Calculations on Mg8SnSi3O16 (Pm) with r²SCAN yield a formation energy of -2.92 eV per atom.
Calculations on CCl3F3Ge (C2/m, #12) with HSE06+D3 (remark: doubtful) yield a mean electron effective mass of 2.35 electron masses.
With PBEsol, we obtain for Y2Co5P2 (P4/mmm, #123) ((001) in-plane biaxial strain of +3%, no out-of-plane cell relaxation) a net magnetic moment of 0.06 μB per atom.
With BEEF-vdW, we obtain for LaY2O4I (P4/mmm, #123) a bulk modulus of 58 GPa.
With SevenNet-0+D3(BJ) (machine-learned potential), we obtain for C4H10F4GeS2 (P21/c) (at 6 GPa) a lowest optical phonon at the zone centre (negative if imaginary) of 26.10 cm⁻¹.
With r²SCAN, we obtain for YNi2Zn (Pmma) a formation energy of -0.42 eV per atom.
With MS-B86bl, we obtain for trimanganese silicide (Pm-3n, #223) (remark: doubtful) a volume of 10.7 Å³ per atom. Measurements on Mn3Si (Fm-3m) find a volume of 11.71 Å³/atom (diffraction).
Calculations on Pb3SiC6 (R3m) with BEEF-vdW yield a volume of 15.5 Å³ per atom.
With PBEsol, we obtain for NiCuAl2 (P4/mmm, #123) a volume of 12.2 Å³ per atom.
Calculations on potassium tantalate (Pm-3m, #221) with PBEsol yield a mean electron effective mass of 0.38 electron masses. In experiments on it, the electron mass is 0.8 m_e (perovskite, density-of-states, Seebeck coefficient).
Calculations on Sn5C4O (Immm, #71) with PBEsol yield a density of states within about 0.2 eV of the Fermi level of 0.136 states/eV per atom, a shear modulus (Hill average) of 92.23 GPa, a Young's modulus (Hill average) of 228.8 GPa, a Poisson's ratio (Hill average) of 0.240, a longitudinal speed of sound in a polycrystal of 5.825 km/s and a transverse speed of sound in a polycrystal of 3.405 km/s.
Calculations on YScCS (P63mc, #186) with HSE06 yield a theoretical band gap of 0.59 eV.